Computed values

Li2US3 (space group C2/m, #12), neutral vacancy on the lithium sublattice (site 3 of 3), 36-site supercell, all Δμ = 0 relative to the elemental phases; PBEsol; E_form 2.0 eV
MgCuInTe3(010) (space group Cm, #8), d_slab = 8.9 Å; HSE03; IP 5.5 eV
Rb3NaW2O8 (space group P-3m1, #164), oxygen-site chlorine (2-fold site), 1-in-24 replacement; r2SCAN (remark: doubtful: differences from other cells or methods may come from unequal k-meshes, smearings or other settings); highest spin magnetic moment among all atomic sites 0.274 μB
Cd5STeSe3 (space group Cm, #8); PBEsol; average DOS within approximately ±0.4 eV of the Fermi level 0.311 states/eV per atom
Al8NP7 (space group P-4m2), neutral N vacancy, 64-atom cell; r2SCAN (remark: doubtful); total spin moment per cell 0.246 μB; highest spin magnetic moment among all atomic sites 0.013 μB
VZn2Ga (space group P4/mmm, #123), neutral zinc-on-vanadium antisite defect, 32-site supercell; r2SCAN; average DOS within approximately ±0.4 eV of the Fermi level 0.374 states/eV per atom
L10 NiFe (space group P4/mmm), Si substituting for Fe, 1 in 16; r2SCAN; average DOS within approximately ±0.4 eV of the Fermi level 0.590 states/eV per atom; electron spin polarization in an energy window around EF -49.23 %; total spin moment per cell 52.95 μB; highest spin magnetic moment among all atomic sites 2.963 μB
SrO2 (space group I4/mmm, #139); SevenNet-l3i5+D3(BJ) (machine-learned potential); mean atomic volume 14 A^3/atom; vs expt.: volume 13.76 Å³/atom (diffraction)
Mg5Sb(100) (space group Cmmm, #65), d_slab = 6.6 Å; r2SCAN; average DOS within approximately ±0.2 eV of the Fermi level 0.407 states/eV per atom
Co7Al (space group Fm-3m), Ga substituting for Co (next to 12 Co), 1 in 28; r2SCAN; substitution energy E_sub -0.4 eV
BaRh2Zn2 (space group I4/mmm), (100) surface, 6.7 Å film; HISS; theoretical bandgap 0.0 eV
Ti3WGeSi7 (space group P2, #3), neutral vacancy on the silicon sublattice (site 6 of 7), 36-site supercell, all Δμ = 0 relative to the elemental phases; PET-OMat-S (machine-learned potential); E_form 2.0 eV